Computed values

orthorhombic LiMg4RhF12 (space group P21212, no. 18) was studied in r2SCAN, where its D_calc equals 3.66 g/cm^3, its formation energy with respect to competing phases equals 15 meV/atom and its E_coh equals 4.66 eV/atom. Within r²SCAN+rVV10, orthorhombic Cs2PdTe2 (space group Pmmn, no. 59) is found to have a D_calc of 5.58 g/cm^3, a formation energy with respect to competing phases of -31 meV/atom and an E_coh of 3.19 eV/atom. Within HSE06, rhombohedral GaSnS3Cl (space group R-3, no. 148) is found to have a computed direct gap E_g^dir of 2.77 eV. tetragonal MgIn2O4 (space group P4122, no. 91) was studied in the study of doping limits (r²SCAN, against HSE06's band edges), where its VBM-referenced Fermi energy at the hole-doping limit equals 2.01 eV and its n-type Fermi-level limit below E_C equals -0.76 eV. monoclinic Al3MoO6 (space group P21/m, no. 11) was studied in r²SCAN+U, where its heat of formation equals -2.99 eV/atom. Within r²SCAN+rVV10, cubic Ge15P8Te3Se (space group Pm-3n, no. 223) is found to have a net magnetic moment μ of 0.00 μB/atom. tetragonal Ac8Pd9Se12 (space group I-42d, no. 122) was studied in r2SCAN, where its bulk modulus B equals 72 GPa. Ta2WO8 (space group Cmm2) was studied in r2SCAN, where its atomic volume equals 11.8 A^3/atom. tetragonal Cu2TiF6 (space group P42/mnm, no. 136) was studied in r2SCAN, where its atomic volume equals 12.3 A^3/atom. Zn2SiO4 phase II was studied in r²SCAN+rVV10, where its D_calc equals 4.71 g/cm^3, its formation energy with respect to competing phases equals 5 meV/atom and its E_coh equals 5.08 eV/atom. Experimentally, Zn2SiO4 (willemite, R-3) has a density of 4.04 g/cm³ (specific gravity of natural mineral). triclinic Ag2MgSn2Cl8 (space group P-1, no. 2) was studied in HSE06, where its computed band gap equals 3.83 eV. Within r2SCAN, orthorhombic BaSrPd3P3 (space group Immm, no. 71) is found to have a heat of formation of -0.98 eV/atom. Within r2SCAN, hexagonal Ta2IrAl3 (space group P63/mmc, no. 194) is found to have a shear modulus μ of 119 GPa and a Young modulus of 299 GPa. monoclinic Ni3Pd4(1 1 1) surface (space group C2/m, no. 12) was studied in r2SCAN, where its surface energy σ equals 1.77 J m⁻². monoclinic MoS3(0 1 2) surface (space group P21/m, no. 11) was studied in r²SCAN+rVV10, where its surface energy σ equals 0.09 J m⁻². Within r2SCAN, tetragonal LaNi2SbP(1 0 3) surface (space group P4/nmm, no. 129) (no spin) is found to have a vacuum work function of 3.97 eV. Within r²SCAN+U, orthorhombic NiSO4 (space group Cmcm, no. 63) is found to have a D_calc of 4.00 g/cm^3 and a formation energy with respect to competing phases of -102 meV/atom. Measurements on it find a density of 4.01 g/cm³ (orthorhombic, 298 K). Within r2SCAN, orthorhombic Ti4WC4N (space group Cmcm, no. 63) is found to have an atomic volume of 10.0 A^3/atom. tetragonal In3GaP4 (space group P-4m2, no. 115) was studied in HSE06, where its computed band gap equals 1.58 eV. As measured, In0.75Ga0.25P (P63mc) has a band gap of 1.6 eV (nanostructure, 10 K, photoluminescence assigned to band-to-band emission). cubic PaW2 (space group Fd-3m, no. 227) was studied in r2SCAN, where its heat of formation equals 0.20 eV/atom. tetragonal NaCaMgHfCo3Si3 (space group P4/nmm, no. 129) was studied in r²SCAN+rVV10 (remark: the magnetic order is undecided), where its max. atomic moment equals 0.19 μ_B, its saturation magnetisation μ_0M_s equals 0.01 T, its absolute DOS spin polarization at E_F equals 0.00 % and its energy change from FM to the most stable non-FM ordering equals 0.0 meV per magnetic atom. Sc2(NH2)F5 (space group C2) was studied in HSE06, where its computed direct gap E_g^dir equals 6.51 eV. monoclinic Ba16CuAl6TaSb8S40 (space group Cm, no. 8) was studied in HSEsol, where its atomic volume equals 26.3 A^3/atom. Within r2SCAN, rhombohedral LuYO2 (space group R-3m, no. 166) is found to have a surface energy weighted by Wulff facet area fractions of 1.05 J m⁻², a surface area fraction of the dominant form on the equilibrium crystal shape of 70 %, a flatness of the crystal's equilibrium form of 1, a Wulff shape elongation of 1.32, a Wadell sphericity of the Wulff polyhedron of 0.89 and an E_f of a 5 nm nanoparticle of -3.005 eV/atom. Within r²SCAN+rVV10, monoclinic NiTiF8 (space group C2, no. 5) is found to have a bulk modulus B of 49 GPa. Within the study of a defect (r²SCAN, against HSE06's band edges), N on the O site (N_O) in monoclinic LaAu3O6 (space group C2/c, no. 15) is found to have a defect formation energy at mid-gap under the most favorable growth conditions of 3.95 eV. monoclinic Ag2HfO3 (space group C2/m, no. 12) was studied in r2SCAN, where its bulk modulus B equals 117 GPa. tetragonal CuGaI4 (space group I-4, no. 82) was studied in r2SCAN, where its D_calc equals 4.69 g/cm^3, its formation energy with respect to competing phases equals -28 meV/atom and its E_coh equals 2.44 eV/atom. Within the Bethe-Salpeter equation (on r²SCAN's bands), orthorhombic perovskite SrHfO3 (space group Pnma, no. 62) (gap: HSE06) is found to have a Bethe-Salpeter binding energy E_b of the first singlet exciton of 0.541 eV, an energy of the first bright exciton relative to the lowest singlet exciton of 69 meV, an E(first non-dark singlet) − E(S_1) of 69 meV, a total oscillator strength f_tot of the first bright exciton of 0.81 per nm³, an oscillator strength of the first bright exciton along its strongest polarization direction of 2.4 per nm³ and a ΔE_ST of 23.0 meV. Within derived from HSE06, and from the study of a defect (r²SCAN+rVV10, against HSE06's band edges), Be on the Al site (Be_Al) in monoclinic AlRhBr2Cl4 (space group C2/c, no. 15) is found to have a distance from the dopant's acceptor transition level to the nearer of the VBM and CBM of 1.19 eV. Within r²SCANh, monoclinic Y11Ga20SbO48 (space group C2, no. 5) is found to have a computed direct gap E_g^dir of 3.86 eV, a D_calc of 5.87 g/cm^3 and a formation energy with respect to competing phases of 17 meV/atom. triclinic ZnGa23Nb5PO48 (space group P1, no. 1) was studied in r2SCAN, where its D_calc equals 5.52 g/cm^3, its formation energy with respect to competing phases equals 59 meV/atom and its E_coh equals 5.25 eV/atom.